Task: estimate the PET-OMat-S (machine-learned potential) result for B2 Fe1 Ni1 in Pmc2₁, orthorhombic.
Answer: volume 7.9 Å³ per atom

Task: estimate the PBEsol result for ZrCuSi2 in P4/nmm.
Answer: volume 15.1 Å³ per atom

Q: What does PET-OMAD-S (machine-learned potential) give for ordered Hf₀.₂₅Zr₀.₂₅Ti₀.₅O₂ in C222, orthorhombic?
A: The volume is 12.6 Å³ per atom.

Q: What does PET-OMAD-S (machine-learned potential) give for ZnTe in F-43m?
A: The volume is 28.0 Å³ per atom.
Experiment gives it a volume of 28.22 Å³/atom (diffraction).

Q: What does PET-OMat-S (machine-learned potential) give for ordered Cd₀.₅Zn₀.₅Se₀.₅Te₀.₅ in R3m, rhombohedral?
A: The volume is 29.7 Å³ per atom.

Task: estimate the PET-MAD-S 1.6+D3(BJ) (machine-learned potential) result for I8 Pb3 Sn1 in P2/m, monoclinic.
Answer: volume 42.2 Å³ per atom

Q: What does PET-MAD-S 1.6 (machine-learned potential) give for C1 Nb1 in F4̄3m, cubic?
A: The volume is 14.1 Å³ per atom.
Experimentally, C1 Nb1 (Fm-3m) has a volume of 11.16 Å³/atom (diffraction).

Task: estimate the rVV10 result for Ge1 Sb2 Se2 Te2 in R3m, rhombohedral.
Answer: volume 29.7 Å³ per atom

Q: What does PBEsol give for Cd1 Pb3 Se2 Sn2 Te4 in Cmmm, orthorhombic?
A: The volume is 30.1 Å³ per atom.

Task: estimate the PBE+D3(BJ) result for ordered Cd₀.₂₅Hg₀.₇₅I₀.₇₅Br₁.₂₅ in Pmm2, orthorhombic.
Answer: volume 35.9 Å³ per atom

Task: estimate the PBE result for In4GaP5 in R3m.
Answer: volume 25.3 Å³ per atom

Q: What does r²SCAN+rVV10 give for S1 Sb2 Se1 Te1 in P2/m, monoclinic?
A: The volume is 28.0 Å³ per atom.

Q: What does PET-OMat-S (machine-learned potential) give for Al2 Ni1 Rh1 in P4/mmm, tetragonal?
A: The volume is 12.8 Å³ per atom.

Q: What does MACE-MPA-0 (machine-learned potential) give for ordered Al₀.₂₅Ga₀.₇₅N in Pm3̄m, cubic?
A: The volume is 9.4 Å³ per atom.

Q: What does PBE+D4 give for ordered Ga₀.₂₅Al₀.₇₅P₀.₂₅Sb₀.₅As₀.₂₅ in Pm, monoclinic?
A: The volume is 25.1 Å³ per atom.

Q: What does LDA give for HfZr2TiO8 in P-42m?
A: The volume is 10.4 Å³ per atom.

Task: estimate the SevenNet-0 (machine-learned potential) result for ordered Li₂Mg₀.₅Zn₀.₅Si₀.₅Ge₀.₅O₄ in Pm, monoclinic.
Answer: volume 10.9 Å³ per atom

Task: estimate the LDA result for Ge5 Si1 in I4̄m2, tetragonal.
Answer: volume 21.4 Å³ per atom

Q: What does MACE-MPA-0 (machine-learned potential) give for ordered Sc₀.₅Al₀.₅N in C2/m, monoclinic?
A: The volume is 10.0 Å³ per atom.

Task: estimate the PBE result for delta′-NbN in P6₃/mmc, hexagonal.
Answer: volume 10.7 Å³ per atom
Measurements on it find a volume of 10.55 Å³/atom (diffraction).

Q: What does GFN1-xTB (tight binding) give for Ge1 Si10 Sn1 in Pm, monoclinic?
A: The volume is 22.8 Å³ per atom.

Q: What does GFN1-xTB (tight binding) give for ordered In₀.₇₅Al₀.₂₅P₀.₇₅Sb₀.₂₅ in Pmm2, orthorhombic?
A: The volume is 26.4 Å³ per atom.

Task: estimate the PBE result for Al2O3 in R3m.
Answer: volume 9.4 Å³ per atom
Experimentally, Al2O3 (R-3c) has a volume of 8.47 Å³/atom (300 K, diffraction).

Task: estimate the PBEsol result for ScInO3 in R-3.
Answer: volume 12.1 Å³ per atom